## Ga2O3 in Ia-3, cubic, point defect F_{O}, site fraction 1/24
PBE results
remark: doubtful
substitution energy: 0.45 eV

## YHf2B6 in R-3m, rhombohedral
PET-OMAD-S (machine-learned potential) results
volume: 10.4 Å³ per atom

## Fe2SeTe in Pmmn, (100) surface, 3.9 Å film
PBEsol results
density of states within about 0.2 eV of the Fermi level: 1.057 states/eV per atom
spin polarisation near the Fermi level: -32.20 %
largest spin moment on one atom: 1.168 μB

## CuAu-type NaBi
RPBE results
density of states within about 0.4 eV of the Fermi level: 0.392 states/eV per atom

## MgCr2Se4 in Fd-3m, cubic
PBEsol results
density: 4.944 g/cm³
mean distance to the nearest neighbour: 2.521 Å
lattice constant a: 10.61 Å
mean distance from Mg to its 4 nearest neighbours: 2.545 Å

## GeBi2Te4 in R3m, rhombohedral
PBE results
theoretical band gap: 0.34 eV
measured: GeBi2Te4 (alloy, R-3m): band gap 0.18 eV (10 K, photon-energy-dependent ARPES)

## CdGa4As4S in R3m, (11-20) surface, 4.0 Å film
r²SCAN results
surface energy: 0.52 J/m²

## MnFe in Pm-3m, cubic, (110) facet, d_slab = 3.9 Å
PET-OMat-S (machine-learned potential) results
surface energy: 2.39 J/m²

## Ge6SiC in P3m1, trigonal, point defect Sn_{Ge} (site 5 of 6), site fraction 1/24
GFN1-xTB (tight binding) results
density of states within about 0.4 eV of the Fermi level: 0.203 states/eV per atom

## ScAu2, (001) film, about 13 Å thick, with Cu for the outermost Au
PBE results
work function: 4.50 eV

## AlIn3AsSb3 in Amm2
PBEsol results
remark: doubtful
shear modulus (Hill average): 22.63 GPa
Young's modulus (Hill average): 58.55 GPa
Poisson's ratio (Hill average): 0.293
Vickers hardness (empirical estimate): 3.418 GPa
longitudinal speed of sound in a polycrystal: 3.803 km/s
transverse speed of sound in a polycrystal: 2.057 km/s

## BiAuO3 in Ama2, orthorhombic
PBEsol results
mean electron effective mass: 1.11 electron masses

## IrCuAl2 in P4/mmm, tetragonal, (110) facet, d_slab = 12.6 Å
LDA results
remark: doubtful: it includes the strain energy of another functional's geometry
surface energy: 1.71 J/m²

## Sr2ZrTiO6 in I4/m, tetragonal, point defect P_{O} (6-fold site), site fraction 1/24
PBEsol results
net spin moment of the cell: 1 μB
largest spin moment on one atom: 0.323 μB

## LuScO2Br2 in P4mm, tetragonal, two-dimensional crystal, N = 2 layers
optB88-vdW results
theoretical smallest direct gap: 3.196 eV

## fluorite-type PtSn2 in Fm-3m, (111) surface, 15.1 Å film
PET-OMAD-S (machine-learned potential) results
surface energy: 0.61 J/m²

## NaC in I4_1/acd, tetragonal, (110) facet, d_slab = 12.0 Å
PBE+D4 results
electron affinity: 1.65 eV

## SnCrTe3, two-dimensional crystal
HSE06 results
largest spin moment on one atom: 3.258 μB

## Co2NiSi6 in I4/mmm, (100) surface, 3.8 Å film
LDA results
remark: doubtful
density of states within about 0.2 eV of the Fermi level: 0.525 states/eV per atom

## Ge2Sn in P-3m1, trigonal, (11-20) facet, 8.6 Å film with H-terminated surfaces
r²SCAN results
ionization potential: 4.64 eV

## Ru3Rh in P-6m2, hexagonal, point defect v_{Rh}[0], simulation box of 36 atoms
PBE results
density of states within about 0.4 eV of the Fermi level: 0.986 states/eV per atom

## YSc2N3 in P4/mmm, tetragonal, point defect v_{N}[0] (next to 4 Sc and 2 Y), simulation box of 48 atoms
PBEsol results
mean outward shift of the defect site's first shell of neighbours: 0.087 Å
largest shift of a host atom: 0.105 Å

## alpha-cristobalite SiO2 in P4_12_12, tetragonal, point defect O_{i}[0], simulation box of 24 atoms
PBE0@PBE results
theoretical widest gap near the Fermi level: 7.626 eV
theoretical gap between filled and empty levels: 7.626 eV
measured: undoped SiO2 (quartz, P3121): band gap 9.0 eV (approximate)

## PbSiGe2 in P3m1, trigonal, point defect v_{Ge}[0] (next to 1 Pb and 3 Si), supercell size: 32 atoms, reference: pure elements
PBE results
formation energy: 0.49 eV